| Formula | Symmetry | System | measured | Method | Remark | Result |
|---|---|---|---|---|---|---|
| tetragonal MgSr₂TeO₆ | P4/mmm, no. 123 | at 4 GPa | - | r²SCAN+D4 | - | calculated band gap 0.00 eV |
| rhombohedral LaLuIn₂O₆ | R32, no. 155 | on the lattice of LaBiIn2O6 | - | MACE-MPA-0 (machine-learned potential) | without LO-TO splitting | highest zone-center phonon 570 cm-1 |
| cubic BaSnO3 | Pm-3m | started as Pm-3m | smallest direct gap = 3.1 eV (cubic perovskite, single crystal, optical transmission) | PBEsol | - | calculated smallest direct gap 1.195 eV |
| CoPt | Imm2 | - | CoPt (P4/mmm): formation enthalpy = -25 kJ/mol (thermochemical compilation) | PBEsol | - | formation energy -0.06 eV/atom |
| tetragonal TeMoO₆ | P4mm, no. 99 | - | - | PBEsol | - | lowest optical phonon at the zone centre (negative if imaginary) -105.5 cm⁻¹ |
| tetragonal MnPt₅Ni₆ | P4/mmm, no. 123 | +1% biaxial strain in the (001) plane | - | r2SCAN | - | magnetic moment 0.91 μB/atom |
| rhombohedral Ru₂NiAgAl₄ | R3̄m, no. 166 | - | - | PBE | - | formation energy -0.48 eV/atom |
| orthorhombic In₆Ga₂Te₇S | Amm2, no. 38 | - | - | LDA | - | volume 27.8 Å³/atom |